PBEsol predicts that In3AlAs4 (space group R3m, no. 160) (remark: without LO-TO splitting) has an ω_max(Γ) of 349 cm⁻¹.

PET-MAD-S 1.6 (machine-learned potential) predicts that TiZrSn2Bi2 (space group P4mm, no. 99) has a K_0 of 83 GPa.

r2SCAN predicts that HgSnBi2 (space group I-42d) has a V/N of 38.5 A^3/atom.

optPBE-vdW predicts that BaPtAuGe2 (space group I-4m2, no. 119) has a mean density of states in a window of roughly ±0.2 eV centred on E_F of 0.585 states/eV per atom.

MACE-MPA-0 (machine-learned potential) predicts that Sc3AlN (space group Cmmm, no. 65) (remark: without LO-TO splitting) has an ω_max(Γ) of 442 cm⁻¹.

PBEsol gives GdSeF (space group P4/nmm, no. 129) a harmonic average of the effective mass of holes over crystal directions of 0.385 m₀, a G_Hill of 51.26 GPa, a Hill-averaged Young's modulus of 131.0 GPa, an elastic tensor component C11 of 159.3 GPa, an elastic tensor component C12 of 69.10 GPa and an elastic tensor component C13 of 70.69 GPa.

PBEsol gives Mn3Cu (space group Pm-3m, no. 221) a total magnetic moment per atom of 0.33 μ_B/atom.

HSE06 predicts that Pb2Zn2SeSTe2 (space group Pm, no. 6) (in the Pb2Sn2SeSTe2 lattice) (remark: doubtful: a control may not isolate what it is meant to, or may not be quite as described; without LO-TO splitting) has an ω_max(Γ) of 314 cm⁻¹.

vdW-DF-cx predicts that Ca2IrCuC (space group P4/mmm, no. 123) has a mean density of states in a window of roughly ±0.2 eV centred on E_F of 0.357 states/eV per atom.

PET-OMat-S (machine-learned potential) gives AuSn2In (space group I-4m2, no. 119) (in the AuAg2In lattice) (remark: without LO-TO splitting) an ω_max(Γ) of 199 cm⁻¹.

r2SCANh gives Mg2HgCd3S3Te3 (space group P31m) a V/N of 29.3 A^3/atom.

revTPSS gives Ti2MoC (space group C2/m, no. 12) (in the Ti2NbC lattice) a mean density of states in a window of roughly ±0.2 eV centred on E_F of 1.002 states/eV per atom and a mean carrier speed at the Fermi energy of 2.754 10⁵ m/s.

Experiment gives YRh (Pm-3m) a volume of 19.77 Å³/atom (diffraction). PET-OMAD-S (machine-learned potential) predicts that CsCl-type YRh has a V/N of 19.3 A^3/atom.

r2SCAN+D4 gives NaLiSrSiO4 (space group I-4, no. 82) (-1% (001) biaxial strain) (remark: without LO-TO splitting) an ω_max(Γ) of 887 cm⁻¹.

LDA predicts that Cs2Rb2TlBr5 (space group C2, no. 5) (remark: doubtful: it includes the strain energy of another functional's geometry) has a formation energy referenced to the I4 phases of Cs4TlBr5 and Rb4TlBr5 of 5.546 meV per atom.

BEEF-vdW gives AuAg4Sn (space group C2/m, no. 12) a V/N of 19.6 A^3/atom.